First-principles data

Task: estimate the WC result for LaH₂F (P6/mmm) (ε_[11-20] = -3%, uniaxial).
Answer: volume 16.8 Å^3/atom

Task: estimate the DFT-PBEsol result for PtCoO₂ delafossite (ε_biax = +0.75% in the (11-20) plane).
Answer: density of states within about 0.2 eV of the Fermi energy 0.180 states/eV per atom, total energy per atom referenced to zero strain 1.700 meV/atom and mean in-plane stress (negative in compression) 4.113 GPa

Q: What does GLLB-SC give for GaSc₅N₆ (Amm2) (ε_biax = -1.5% in the (001) plane)?
A: The computed minimum direct band gap is 2.725 eV.

Task: estimate the rev-vdW-DF2 result for CuGe₂SnO₅ (P3m1).
Answer: volume 14.8 Å^3/atom

Task: estimate the LDA+U result for TeMoO₆ (Pm).
Answer: volume 11.5 Å^3/atom

Task: estimate the PET-OMAD-S (machine-learned potential) result for ZrNb₂TaSi₈ (C222).
Answer: volume 14.8 Å^3/atom

Experimentally, unstrained CdSe0.2Te0.8 (alloy, F-43m) has a band gap of 1.43 eV (photoluminescence).
Task: estimate the DFT-PBE result for ordered CdSe₀.₂Te₀.₈ (R3m) (ε_biax = -1.6% in the (0001) plane).
Answer: computed band gap 0.28 eV

Task: estimate the r2SCAN+rVV10 result for HfZrTiO₆ (Imm2) (remark: doubtful: it includes the strain energy of another functional's geometry).
Answer: ΔHf -3.61 eV atom⁻¹

Task: estimate the MACE-MPA-0 (machine-learned potential) result for InGaAl₂S₆ (Cm).
Answer: lowest zone-center optical phonon frequency (negative if imaginary) 56.86 1/cm

Q: What does DFT-PBE give for MoH (P4₂/mmc)?
A: The volume is 9.6 Å^3/atom.

Task: estimate the DFT-PBEsol result for PbCd₂S₂Se (P3m1).
Answer: computed minimum direct band gap 1.265 eV

Task: estimate the DFT (LDA) result for Hf₂S₂SeTe (P3m1).
Answer: computed band gap 0.00 eV

Q: What does SevenNet-0 (machine-learned potential) give for Ba2AlTaO6 (Fm-3m)?
A: The volume is 13.1 Å^3/atom.

Q: What does PW91 give for Gd₂AuSb₄ (P-4m2)?
A: The density of states within about 0.2 eV of the Fermi energy is 0.441 states/eV per atom, the spin polarization near the Fermi level is -3.40 % and the largest single-site spin moment (m_max) is 7.103 Bohr magnetons.

Task: estimate the GW (G₀W₀@PBEsol) result for RbAuSe (Cmcm) (ε_biax = +0.8% in the (100) plane).
Answer: computed minimum direct band gap 3.120 eV

Q: What does DFT-PBEsol give for TiHfO4 (Cmmm)?
A: The volume is 11.4 Å^3/atom.

Q: What does DFT (r2SCAN) give for Zr₄HfCN₄ (R3m)?
A: The computed band gap is 0.00 eV.

Q: What does DFT (r2SCAN) give for IrRhAl2 (P4/mmm)?
A: The density of states within about 0.2 eV of the Fermi energy is 0.281 states/eV per atom and the average electron speed at the Fermi level is 4.680 10⁵ m/s.

Task: estimate the DFT-PBEsol result for PbSi₇C₈ (R3m).
Answer: volume 11.2 Å^3/atom

Q: What does MACE-MPA-0 (machine-learned potential) give for Bi₂RuFeO₆ (R3)?
A: The volume is 13.0 Å^3/atom.

Task: estimate the PET-OMat-S (machine-learned potential) result for Ge9Si (Imm2) (remark: without LO-TO splitting).
Answer: highest optical phonon frequency at Γ 371 1/cm

Q: What does PET-OMat-S (machine-learned potential) give for NbVN₂ (P-6) (remark: without LO-TO splitting)?
A: The highest optical phonon frequency at Γ is 661 1/cm.

Q: What does PET-OMat-S (machine-learned potential) give for MoIr₉ (P-6m2)?
A: The volume is 14.7 Å^3/atom.

Q: What does hybrid DFT (HSE06) give for a sheet of Mo2SeTe3?
A: The computed minimum direct band gap is 1.644 eV.